DFT results

When AgAlCuPt (P4/mmm) (2/2 superlattice) is calculated with r2SCAN, the computed band-gap energy is 0.00 eV.
When copper (Cu) is calculated with vdW-DF-cx, the mean atomic volume is 11.4 Å³ per atom. In the lab, Cu (Fm-3m) shows a volume of 11.50 Å³/atom (diffraction).
When ordered Al$_{0.5}$Ga$_{0.5}$Sb (P3m1) (2/2 superlattice) is calculated with PBEsol, the mean atomic volume is 28.9 Å³ per atom.
We ran PBE on Cu$_{2}$Li$_{2}$S$_{4}$Ti (Cm) (2/2 superlattice) (remark: doubtful) and found that its reciprocal of the direction-averaged inverse hole effective mass is 1.863 m_e.
We ran r²SCAN+SOC on a sheet of ScGe2SbS5 and found that its computed band-gap energy is 0.75 eV.
We ran PW91 on Co$_{2}$GeNiPdSi$_{3}$ (Pm) (1/1 superlattice) and found that its density of states within about 0.4 eV of the Fermi energy is 0.332 states/eV per atom.
We ran PET-OMat-S (machine-learned potential) on CNTa$_{2}$Ti$_{2}$ (Cmmm) (1/1 superlattice) and found that its mean atomic volume is 13.3 Å³ per atom.
We ran MACE-MPA-0 (machine-learned potential) on AlCoNbPt (Pmmm) and found that its ΔH$_{f}$ is -0.46 eV/atom.
When a two-dimensional (2D) nanosheet of stannic selenide (SnSe$_{2}$) (parallel bilayer, Se-on-Sn stacking) is calculated with PBE+D3, the E$_{vac}$ − E$_{VBM}$ is 5.76 eV.
When CHf$_{2}$N (C2/m) is calculated with r2SCAN, the unit cell dimension a is 10.75 Å, the cell length b is 3.243 Å, the c-axis length is 5.615 Å, the mass per unit volume is 13.19 g/cm^3, the mean distance to the closest neighbouring atom is 2.275 Å and the lattice parameter β (conventional cell) is 100.0 deg.
We ran PBE+D3 on SSe$_{2}$TeZn$_{4}$ (P3m1) (2/2 superlattice) and found that its mean atomic volume is 23.5 Å³ per atom.
When a two-dimensional (2D) nanosheet of Ge$_{2}$P$_{2}$Te is calculated with r²SCAN+D3(BJ), the workfunction is 5.04 eV.
We ran r2SCAN on tin antimonide (SnSb) (P6/mmm) (4/4 superlattice) and found that its mean atomic volume is 28.1 Å³ per atom. In experiments on SnSb (Fm-3m), the volume is 28.79 Å³/atom (diffraction).
When niobium(III) nitride (NbN) (I4$_{1}$md) is calculated with PBE, the computed band-gap energy is 0.32 eV. In experiments on NbN (phase not stated), the band gap is 0 eV (a metal, no gap).
We ran MACE-MPA-0 (machine-learned potential) on GaN$_{3}$Sc$_{2}$ (P$\bar{3}$m1) and found that its ΔH$_{f}$ is -1.32 eV/atom.
We ran HSE06@PBE on a two-dimensional (2D) nanosheet of gallium monoselenide (GaSe) (bilayer, 0° twist, Se at the hollow site) and found that its E$_{vac}$ − E$_{VBM}$ is 5.86 eV.
We ran MACE-MPA-0 (machine-learned potential) on HgZnSeS (R3m) (4 + 4 superlattice) and found that its ΔH$_{f}$ is -0.43 eV/atom.
We ran PBEsol on CrN$_{2}$Ti (P4/mmm) and found that its density of states within about 0.4 eV of the Fermi energy is 0.456 states/eV per atom, its spin polarisation in the vicinity of the Fermi level is 12.31 % and its max. atomic spin moment m$_{s}$ is 2.261 μ_B.
We ran WC on delta-NbNi$_{3}$ and found that its computed band-gap energy is 0.00 eV.
When a two-dimensional (2D) nanosheet of ordered InSe$_{0.5}$S$_{0.5}$ (two monolayers stacked with a 180° twist, sulfur above indium) is calculated with PBE+D3(BJ), the computed smallest direct gap is 1.247 eV.
We ran PBE+D3(BJ) on a two-dimensional (2D) nanosheet of SeTeW (two monolayers stacked with a 180° twist, tellurium above tungsten) and found that its interlayer binding energy of the bilayer is 0.600 J m-2.
When AlInO$_{3}$ (P6$_{3}$/mmc) is calculated with PBEsol, the mean atomic volume is 10.9 Å³ per atom.
We ran PET-MAD-S 1.6 (machine-learned potential) on TaNbS2F4 (P4/mmm) (1 + 1 superlattice) and found that its elastic modulus C$_{44}$ is 25.49 GPa.
When WZ aluminium arsenide is calculated with rev-vdW-DF2, the G$_{H}$ is 38.96 GPa, the Young's modulus (Voigt–Reuss–Hill average) is 98.02 GPa, the elastic modulus C$_{11}$ is 125.0 GPa, the elastic modulus C$_{12}$ is 45.51 GPa, the elastic modulus C$_{13}$ is 30.65 GPa and the elastic modulus C$_{33}$ is 144.1 GPa. Measurements on AlAs (F-43m) find a shear modulus of 44 GPa and a Young's modulus of 116 GPa.